Calculated properties

formula; symmetry; system; functional; result; measured
zinc-blende BeSe; F4̄3m, no. 216; P = 4 GPa; PET-OMAD-S (machine-learned potential); "Voigt–Reuss–Hill shear modulus 54.33 GPa; aggregate Young's modulus Y (VRH) 136.1 GPa; C11 141.3 GPa; C12 66.72 GPa; C44 69.94 GPa; νH 0.252"; -
WVGeSi3; P4mm; -; PET-OMat-S (machine-learned potential); "Voigt–Reuss–Hill shear modulus 136.0 GPa; aggregate Young's modulus Y (VRH) 325.6 GPa; C11 295.7 GPa; C12 149.9 GPa; C13 89.08 GPa; C33 363.8 GPa"; -
VRuSi; F4̄3m, no. 216; -; PET-OMAD-S (machine-learned potential); "Voigt–Reuss–Hill shear modulus 38.82 GPa; aggregate Young's modulus Y (VRH) 109.4 GPa; C11 242.2 GPa; C12 181.8 GPa; C44 45.94 GPa; νH 0.410"; -
β-HGaO₂; Pmn2₁, no. 31; -; PET-OMAD-S (machine-learned potential); "Voigt–Reuss–Hill shear modulus 101.4 GPa; aggregate Young's modulus Y (VRH) 249.7 GPa; νH 0.231; polycrystalline longitudinal sound velocity 7.303 km/s; polycrystalline transverse sound velocity 4.321 km/s; ΘD (elastic) 717.0 K"; -
ordered In₀.₅Ga₀.₅N; P3m1, no. 156; -; DFT-PBEsol; "Voigt–Reuss–Hill shear modulus 71.54 GPa; aggregate Young's modulus Y (VRH) 185.8 GPa; C11 249.0 GPa; C12 106.0 GPa; C13 92.09 GPa"; -
cubic CdF₂; -; -; PET-OMAD-S (machine-learned potential); "Voigt–Reuss–Hill shear modulus 28.43 GPa; aggregate Young's modulus Y (VRH) 78.27 GPa; C11 175.2 GPa; C12 71.22 GPa; C44 18.52 GPa; νH 0.377"; shear modulus = 32.62 GPa (fluorite, 295 K, Hill average of single-crystal constants, ultrasonic pulse), C11 = 184 GPa (cubic), C12 = 67 GPa (cubic), C44 = 21.75 GPa (fluorite, single crystal, 300 K, ultrasonic), Poisson's ratio = 0.36 (fluorite, 295 K, Hill average of single-crystal constants, ultrasonic pulse)
rock-salt BaSe; Fm3̄m, no. 225; biaxial ε∥ = -1%, (001) plane; DFT-PBEsol; "Voigt–Reuss–Hill shear modulus 23.44 GPa; aggregate Young's modulus Y (VRH) 59.63 GPa; strain-induced change in total energy 2.601 meV/atom; average in-plane normal stress (+ tensile, − compressive) -1.110 GPa; νH 0.272"; -
rock-salt CsF; -; -; DFT-PBEsol; "Voigt–Reuss–Hill shear modulus 10.64 GPa; aggregate Young's modulus Y (VRH) 28.06 GPa; C11 48.73 GPa; C12 14.27 GPa; C44 7.62 GPa"; shear modulus = 9.61 GPa (NaCl structure, polycrystal, 298 K, Voigt-Reuss-Hill average of single-crystal constants, from single-crystal elastic constants), Young's modulus = 25.41 GPa (NaCl structure, polycrystal, 298 K, Voigt-Reuss-Hill average of single-crystal constants, from single-crystal elastic constants), C11 = 50.8 GPa (300 K), C12 = 15.4 GPa (rocksalt), C44 = 7.03 GPa (NaCl structure, single crystal, 298 K, adiabatic, ultrasonic)
GaBAs2; P-4m2; -; DFT-PBEsol; "Voigt–Reuss–Hill shear modulus 65.38 GPa; aggregate Young's modulus Y (VRH) 160.2 GPa; C11 194.3 GPa; C12 30.58 GPa; C13 61.94 GPa"; -
BAlP₂; P3m1, no. 156; -; DFT-PBEsol; "Voigt–Reuss–Hill shear modulus 71.38 GPa; aggregate Young's modulus Y (VRH) 175.6 GPa; C11 200.6 GPa; C12 49.24 GPa; C13 46.51 GPa"; -
zinc-blende AlP; F-43m; -; DFT (LDA); "Voigt–Reuss–Hill shear modulus 47.00 GPa; aggregate Young's modulus Y (VRH) 120.0 GPa; C11 131.7 GPa; C12 68.59 GPa; C44 61.38 GPa"; -
zinc-blende AlSb; -; biaxial ε∥ = +1%, (001) plane; DFT-PBEsol; "Voigt–Reuss–Hill shear modulus 29.05 GPa; aggregate Young's modulus Y (VRH) 73.40 GPa; strain-induced change in total energy 1.372 meV/atom; average in-plane normal stress (+ tensile, − compressive) 0.782 GPa; νH 0.264"; unstrained AlSb (F-43m): shear modulus = 32.5 GPa (isotropic average), Young's modulus = 83 GPa (polycrystal, 298 K), Poisson's ratio = 0.268 (isotropic average of measured elastic constants)
tetragonal PbTiO3; P4mm; -; DFT-PBEsol; "Voigt–Reuss–Hill shear modulus 41.72 GPa; aggregate Young's modulus Y (VRH) 105.0 GPa; C11 240.7 GPa; C12 103.4 GPa; C13 72.49 GPa"; Young's modulus = 81 GPa (298 K), C11 = 237 GPa (tetragonal), C12 = 90 GPa (tetragonal), C13 = 99 GPa (single crystal, Brillouin scattering)
ZrSiC₂; R3m, no. 160; -; PET-MAD-S 1.6+D3(BJ) (machine-learned potential); "Voigt–Reuss–Hill shear modulus 59.98 GPa; aggregate Young's modulus Y (VRH) 159.9 GPa; C11 277.6 GPa; C12 76.07 GPa; C13 97.34 GPa; C33 348.1 GPa"; -
HfMoC; P3m1; -; PET-MAD-S 1.6 (machine-learned potential); "Voigt–Reuss–Hill shear modulus 69.74 GPa; aggregate Young's modulus Y (VRH) 188.4 GPa; C11 380.6 GPa; C12 101.9 GPa; C13 129.3 GPa; C33 419.3 GPa"; -
zinc-blende InP; F-43m; at 1 GPa; DFT-PBEsol; "Voigt–Reuss–Hill shear modulus 32.25 GPa; aggregate Young's modulus Y (VRH) 84.13 GPa; C11 99.08 GPa; C12 57.89 GPa; C44 43.57 GPa"; "InP (F-43m) at ambient pressure: shear modulus = 33 GPa, Young's modulus = 89 GPa, C12 = 56 GPa, C44 = 46 GPa; InP (zinc-blende, F-43m) at ambient pressure: C11 = 102.2 GPa (single crystal, 298 K, average of three measurements, ultrasound velocity)"